PrCoH (space group I4$_1$/amd) / r²SCAN / mean atomic volume 17.2 Å3/atom
MgZnAlNbO$_6$ (space group R3) / r²SCAN / mean atomic volume 10.1 Å3/atom
Ti$_2$CuSn (space group I4/mmm), NSP calculation / r²SCAN / mean atomic volume 16.4 Å3/atom
Ge$_2$TaSe$_4$ (space group P3m1) / r2SCAN+rVV10 / mean atomic volume 22.5 Å3/atom
Cr$_2$TiO$_6$ (space group P2$_1$) / r2SCAN+U / mean atomic volume 9.8 Å3/atom
Nb$_6$TcBi (space group Pm-3) / r²SCAN / mean atomic volume 18.2 Å3/atom
Fe$_4$Al$_4$Si (space group P4/m) / r²SCAN / mean atomic volume 12.8 Å3/atom
MgZrSe3 (space group R-3) / r2SCAN+rVV10 / mean atomic volume 24.0 Å3/atom
Cr$_4$Si$_3$ (space group C2/m) / r²SCAN / mean atomic volume 14.6 Å3/atom
Al$_2$GeSb$_2$ (space group P2$_1$) / r2SCAN+rVV10 / mean atomic volume 27.9 Å3/atom
FeGa$_2$S$_5$ (space group Pnnm) / r2SCAN+rVV10 / mean atomic volume 21.4 Å3/atom
NbMnSi (space group P-62m) / GGA-PBEsol / mean atomic volume 13.5 Å3/atom; vs experiment: volume 14.07 Å³/atom (diffraction)
In$_3$WO$_6$ (space group Cm) / r²SCAN / mean atomic volume 16.3 Å3/atom
CuInGe$_2$P$_4$ (space group P-42$_1$m) / r2SCAN+rVV10 / mean atomic volume 20.5 Å3/atom
NiZrF$_7$ (space group P2$_1$) / r2SCAN+U+rVV10 / mean atomic volume 12.0 Å3/atom
FeNi$_2$ (space group Cmcm) / r²SCAN / mean atomic volume 11.0 Å3/atom
AgZnAlO$_3$ (space group C2/m) / r²SCAN / mean atomic volume 11.5 Å3/atom
Li$_2$BaGe (space group Pmmn) / r²SCAN / mean atomic volume 25.1 Å3/atom
SrFeSi2O6 (space group Ama2) / r2SCAN+U / mean atomic volume 14.4 Å3/atom
Ti5Te6 (space group C2/m) / r2SCAN+rVV10 / mean atomic volume 24.2 Å3/atom
Ba3Sc2P4 (space group C2/c) / r²SCAN / mean atomic volume 31.0 Å3/atom
ScAlNb$_2$Te$_6$ (space group R-3m) / r2SCAN+rVV10 / mean atomic volume 28.0 Å3/atom
V$_2$MoO$_7$ (space group P-1) / r2SCAN+U+rVV10 / mean atomic volume 10.4 Å3/atom
Fe5Co2Al7 (space group C2/m) / r²SCAN / mean atomic volume 12.3 Å3/atom